## PdNiCo4Y6 in I4/mmm
optB88-vdW results
magnetic moment: 0.18 Bohr magnetons per atom

## ordered Mg0.5Zn0.5O in P-6m2, +2% isotropic strain within the (10-10) plane
LDA results
elastic strain energy: 4.556 meV atom⁻¹
mean in-plane stress (negative in compression): 3.451 GPa

## Ru3Ti2Nb in P4/mmm, same cell size and shape as ZrTi2Ru3
revTPSS results
density of states within about 0.2 eV of the Fermi energy: 0.612 states/eV per atom

## NbLaCaBaO6 in I-4
GGA-PBEsol results
direction-averaged optical dielectric constant: 4.913
zero-frequency electronic refractive index (directional average): 2.216
double refraction (ne − no): 0.032

## AlGa5P2Sb4 in P3m1
HSE results
Hill-averaged shear modulus GH: 37.94 GPa
Young's modulus E in the Hill approximation: 94.32 GPa
elastic constant C11: 114.6 GPa
elastic constant C12: 35.41 GPa
elastic constant C13: 29.90 GPa
elastic constant C33: 131.4 GPa

## TiHfSi in P4/nmm, +0.8% strain applied along the [110] axis
GGA-PBEsol results
lowest zone-center optical phonon frequency (negative if imaginary): 106.0 cm-1

## AgCu3Cs4 in Pmm2
r²SCAN+SOC results
volume per atom: 39.7 Å^3/atom

## CuLaOS in P4/nmm
r²SCAN results
calculated VBM–CBM gap: 1.93 eV
observed: band gap 3.14 eV (tetragonal, direct)

## Ga2AgCuBr8 in C2, at 3 GPa
GGA-PBEsol results
lowest zone-center optical phonon frequency (negative if imaginary): 32.21 cm-1
direction-averaged optical dielectric constant: 4.585
zero-frequency electronic refractive index (directional average): 2.141

## GaCo2Y3 in P4/mmm
GGA-PBEsol results
volume per atom: 19.3 Å^3/atom

## Ga4HgP4Te in R3m
LDA results
density of states within about 0.2 eV of the Fermi energy: 0.080 states/eV per atom

## AuNO3 in R-3c
MS0 results
ΔEf: 0.20 eV atom⁻¹

## ordered Sn0.5Ge0.3Si0.2 in Cm
HSE results
calculated direct band gap: 0.422 eV
harmonic average of the effective mass of holes over crystal directions: 0.055 mₑ

## B2Al4AsSb5 in P3m1, +4.5% shear strain between [0001] and [1-100]
PET-OMAD-S (machine-learned potential) results
remark: without LO-TO splitting
highest-frequency Γ mode without LO–TO splitting: 543 cm-1

## Co3Ga2Ge in Cmmm, +1.2% shear strain between [100] and [001]
HSE results
calculated VBM–CBM gap: 0.00 eV

## cubic AlAs, biaxially strained by +1.5% in the (001) plane, cell otherwise fixed
SG4 results
elastic strain energy: 4.980 meV atom⁻¹
mean in-plane stress (negative in compression): 2.321 GPa

## VAu7 in Fm-3m
GGA-PBEsol results
magnetic moment: 0.42 Bohr magnetons per atom

## Sr2AsCl in R-3m
LDA results
lowest zone-center optical phonon frequency (negative if imaginary): 104.2 cm-1

## ordered Hg0.75Zn0.25Se in R3m
PET-OMat-S (machine-learned potential) results
lowest zone-center optical phonon frequency (negative if imaginary): 20.74 cm-1

## ordered Mg0.5Cd0.25Zn0.25Te in Cm
r²SCAN results
ΔEf: -0.80 eV atom⁻¹

## FeO2 in P42nm, +0.8% strain applied along the [100] axis
HSE results
highest spin moment of any atom: 1.880 Bohr magnetons

## Sn2Cu in Fm-3m
vdW-DF-cx results
volume per atom: 22.0 Å^3/atom

## ZrNbCN in R3m
HSE results
lowest zone-center optical phonon frequency (negative if imaginary): 156.1 cm-1

## Ti3Mo3IrAl in R3
r²SCAN+D3(BJ) results
volume per atom: 15.2 Å^3/atom

## ordered Mg0.4Cd0.4Hg0.2Te in R3m, at 3 GPa
PET-MAD-S 1.6 (machine-learned potential) results
lowest zone-center optical phonon frequency (negative if imaginary): 16.95 cm-1

## ZrVCN in R3m
PET-OMat-S (machine-learned potential) results
bulk modulus: 251 GPa

## NbZrGe2Sb2 in P4mm
PET-OMat-S (machine-learned potential) results
remark: without LO-TO splitting
highest-frequency Γ mode without LO–TO splitting: 229 cm-1

## wurtzite ZnTe in P63mc
GLLB-SC results
calculated VBM–CBM gap: 1.99 eV
observed: ZnTe (P63mc): band gap 2.3 eV (nanostructure, micro-photoluminescence of single nanowires at room temperature)

## ordered Cs0.5K0.5Br0.5I0.5 in R3m, -1% strain applied along the [0001] axis
r²SCAN results
elastic strain energy: 0.144 meV atom⁻¹
stress along the uniaxial loading direction (positive for tension): -0.097 GPa

## Sc4CS2 in Cmmm
r²SCAN+SOC results
density of states within about 0.2 eV of the Fermi energy: 0.472 states/eV per atom

## ordered Sn0.4Si0.2Ge0.4 in R3m, at 8 GPa
r²SCAN+SOC results
density of states within about 0.2 eV of the Fermi energy: 0.107 states/eV per atom

## Al2ScInSb4 in I-4
r²SCAN results
effective mass of electrons: 0.37 mₑ